DFT results

- Mo2Zr2C3Si [P63mc], +0.75% [1-100] uniaxial strain: r2SCAN meta-GGA average Poisson strain -0.210 %
- L10 GaTi, under biaxial strain of +0.8% in the (001) plane: WC calculated VBM–CBM gap 0.0 eV
- barium copper manganese oxide BaCu3Mn4O12 [Im-3]: PBE+U ΔHf -1.7 eV/atom
- CuSbC2O6 [R-3]: PBE+D3(BJ) (remark: doubtful: it includes the strain energy of another functional's geometry) ΔHf -1.1 eV/atom
- Ga5InAs6 [P3m1]: r2SCAN meta-GGA ΔHf -0.4 eV/atom
- hafnium tantalum carbide HfTaC2 [P4/mmm]: r2SCAN meta-GGA near-Fermi-level density of states (DOS, window half-width ≈ 0.2 eV) 0.250 states/eV per atom, Fermi velocity averaged over the Fermi surface 8.594 10⁵ m/s, Voigt–Reuss–Hill shear modulus 219.5 GPa, VRH-averaged elastic modulus E 528.3 GPa, elastic stiffness c11 578.0 GPa, elastic stiffness c12 182.3 GPa; vs observed: HfTaC2 (alloy, Fm-3m): Young's modulus 549 GPa (95.7% dense)
- WMo3S6Se2 [Cm], at 6 GPa: PET-OMAD-S+D3(BJ) (machine-learned potential) volume per atom 16 A^3/atom
- CoF3 [R-3c]: DFT (PBE) volume per atom 12 A^3/atom; vs observed: volume 12.09 Å³/atom (diffraction)
- SnSiGe2 [R3m]: DFT (PBE) (remark: without LO-TO splitting) highest-frequency Γ mode without LO–TO splitting 367 cm^-1
- SiGe [Cm], under biaxial strain of -1% in the (010) plane: GFN1-xTB (tight binding) volume per atom 23 A^3/atom
- magnesium zinc oxide MgZn3O4 [P3m1], (0001) biaxial strain, ε∥ = +1%, ε⊥ = 0: DFT (PBEsol) calculated VBM–CBM gap 1.1 eV; vs observed: Mg0.25Zn0.75O (alloy, wurtzite, P63mc): band gap 3.8 eV (film, 300 K, optical absorption)
- hafnium phosphide Hf2P [P-62m], under biaxial strain of +1.5% in the (0001) plane: r2SCAN meta-GGA out-of-plane strain normal to (0001) -1.248 %
- intermetallic MnRu3 [Pmmm]: MACE-MPA-0 (machine-learned potential) minimum optical phonon frequency ω_min at the Γ point (imaginary modes negative) 104.8 cm^-1
- hafnium titanium vanadium oxide Hf2TiVO8 [Cm]: DFT (PBE) maximum local spin moment 0.665 Bohr magnetons
- lithium copper antimonide Li2CuSb [F-43m]: WC volume per atom 16 A^3/atom
- Ge3Sn3N8 [R-3m], under biaxial strain of -2% in the (11-20) plane: DFT (PBEsol) average electron effective mass 0.17 m₀
- HfZrC2 [R-3m]: DFT (PBEsol) near-Fermi-level density of states (DOS, window half-width ≈ 0.2 eV) 0.146 states/eV per atom
- CuInSe2 [P-4m2], +2% uniaxial strain along [001]: PET-OMat-S (machine-learned potential) volume per atom 25 A^3/atom; vs observed: unstrained CuInSe2 (I-42d): volume 24.24 Å³/atom (diffraction)
- olivine-type SnMg2S4, +1.2% [010] uniaxial strain: DFT (PBE) average electron effective mass 0.28 m₀
- titanium cadmium silicide Ti2CdSi [Pmmm]: PET-OMAD-S (machine-learned potential) volume per atom 16 A^3/atom
- Al4PAs2Sb [Pmm2], +2.4% [100] uniaxial strain: rSCAN calculated VBM–CBM gap 1.1 eV
- AlB2-type scandium diboride [P6/mmm], uniaxial [11-20] strain of +2%, laterally clamped: DFT (PBEsol) (remark: without LO-TO splitting) highest-frequency Γ mode without LO–TO splitting 765 cm^-1
- In5PAs3Sb [R3m]: GFN1-xTB (tight binding) volume per atom 29 A^3/atom
- CsScCl4 [P42/nmc], +2% biaxial strain in the (001) plane: HSE06 hybrid DFT calculated smallest valence-to-conduction band gap at the same k-point 6.257 eV
- lead cadmium tin telluride Pb2CdSn3Te6 [P4/mmm]: optB86b-vdW bulk modulus B0 45 GPa
- Li2O (dilithium oxide) [Fm-3m], (111) biaxial strain, ε∥ = +1.6%, ε⊥ = 0: r2SCAN meta-GGA energy difference ΔE with respect to the unstrained lattice 2.678 meV/atom, avg. in-plane stress (+ = tension) 3.349 GPa
- cubic lead titanium oxide [Pm-3m]: r2SCAN+rVV10 bulk modulus B0 198 GPa; vs observed: PbTiO3 (tetragonal perovskite, P4mm): bulk modulus 88 GPa (single crystal, Brillouin light scattering)
- hafnium zirconium niobium nitride HfZrNb2N4 [Pmmm], under biaxial strain of +2.25% in the (100) plane: MACE-MPA-0 (machine-learned potential) volume per atom 12 A^3/atom
- strontium zirconium tin oxide Sr3ZrSn2O9 [P-3m1]: DFT (PBEsol) (remark: doubtful: it includes the strain energy of another functional's geometry) ΔHf -2.8 eV/atom
- In3GaP4 [R3m]: PET-OMat-S (machine-learned potential) ΔHf -0.3 eV/atom
- niobium platinum sulfide NbPtS4 [P2/m]: PET-OMat-S (machine-learned potential) (remark: doubtful: it includes the strain energy of another functional's geometry) ΔHf -0.5 eV/atom
- cesium lithium lead chloride CsLiPb2Cl6 [P4/mmm]: PET-MAD-S 1.6 (machine-learned potential) minimum optical phonon frequency ω_min at the Γ point (imaginary modes negative) -166.9 cm^-1